Simulation summary

crystal; symmetry; theory; remark; net magnetization [Bohr magnetons per atom]; experiment
columbite nickel(II) niobate; -; LDA; in its own antiferromagnetic order; 0.00; -
V5Ge3; No. 140; revPBE; -; 0.00; -
Th3Si2; No. 127; HSE06+D3; -; 0.00; -
cubic Laves phase TaCo2; -; vdW-DF2; -; 0.18; -
berthierite (FeSb2S4); Pnma; LAK; in its own antiferromagnetic order; 0.00; -
HgCr2S4 (mercury thiochromite); No. 227; HSE06+D3; D3 may have made this false; 0.86; saturation moment per atom 0.8571 μB (2 K, SQUID magnetometry)
α-Sm; R-3m; OFR2; 4f moments left out; 0.00; -
orthorhombic samarium orthochromite; -; revTPSS; "in its own antiferromagnetic order; 4f moments left out"; 0.00; -